crystal & symmetry & case & experimental value & method & mean atomic volume [Å^3/atom] \\
\hline
monoclinic Cu10Hg3Cd2Sn5S20 & #5 & - & - & r2SCAN & 21 \\
cubic AgIn5S8 & - & - & - & r2SCAN & 23 \\
MgHf & P4/nmm & - & - & r2SCAN & 22 \\
cubic PaZrTc2 & #225 & - & - & r2SCAN & 19 \\
orthorhombic Sr2IrAl & #38 & - & - & r2SCAN & 29 \\
AgTe2 & Pa-3 & - & - & r2SCAN+rVV10 & 28 \\
orthorhombic AgGaS2 & - & - & AgGaS2 (I-42d): volume 21.15 Å³/atom (diffraction) & r2SCAN & 22 \\
rhombohedral Bi2AsTe & #166 & - & - & r2SCAN+rVV10 & 30 \\
monoclinic Na4Ti5O12 & #8 & - & Na4Ti5O12 (P3): volume 11.15 Å³/atom (295 K, diffraction) & r2SCAN & 12 \\
monoclinic C6O2N4F6 & #14 & - & - & r2SCAN+rVV10 & 12 \\
rhombohedral Lu3AlO6 & #148 & - & - & HSE06 & 12 \\
hexagonal Y5In3 & #193 & - & - & r2SCAN+rVV10 & 29 \\
monoclinic Cu8MnAl15O32 & #12 & - & - & r2SCAN+U & 9 \\
cubic Bi2Ru2O7 & #227 & - & - & r2SCAN & 13 \\
Sc3Ga4 & Cmcm & no spin & - & r2SCAN & 19 \\
orthorhombic Cu2SnTeS2 & #36 & - & - & r2SCAN & 23 \\
monoclinic BiSb2Se2 & #12 & ISPIN = 1 & - & r2SCAN+D4 & 30 \\
monoclinic BaRu3O9 & #11 & - & - & r2SCAN & 13 \\
hexagonal Co2AsTe2 & #194 & - & - & r2SCAN & 21 \\
BaSrZrSnO6 & F-43m & - & - & HSE06 & 14 \\
La2NiSi & Amm2 & - & - & r2SCAN & 24 \\
rhombohedral Ba6AgO2 & #148 & - & - & r2SCAN+rVV10 & 38 \\
tetragonal ZnAl2Te4 & #82 & - & - & r2SCAN+rVV10 & 30 \\
rhombohedral Ti2Ni3Cu3 & #155 & - & - & r2SCAN & 12 \\
orthorhombic Ti3CoN & #63 & - & - & r2SCAN & 13 \\
monoclinic YCI & #12 & - & volume 24.03 Å³/atom (diffraction) & r2SCAN+rVV10 & 25 \\
tetragonal Ba2Mg5Pb3 & #115 & - & - & r2SCAN & 30 \\
triclinic AgC2S2O6F6 & #2 & - & volume 13.86 Å³/atom (293 K, diffraction) & r2SCAN+rVV10 & 13 \\
tetragonal Cu16Cd8Sn7MoTe32 & #121 & - & - & r2SCAN+rVV10 & 30 \\
monoclinic Sc2V4O9 & #15 & - & - & r2SCAN+U & 11 \\
TiV2N & I4/mmm & - & - & r2SCAN & 12 \\
orthorhombic GeO & #19 & - & - & r2SCAN+rVV10 & 15 \\